Calculated properties

wurtzite CdSe, -1.5% (11$\bar{2}$0) biaxial strain | vdW-DF2 | average volume per atom 31.9 Å3/atom [expt.: unstrained CdSe (P63mc): volume = 28.05 Å³/atom (diffraction)]
Cr$_{4}$N in Cmmm, orthorhombic, P = 7.5 GPa | DFT-HSE06 | average volume per atom 9.8 Å3/atom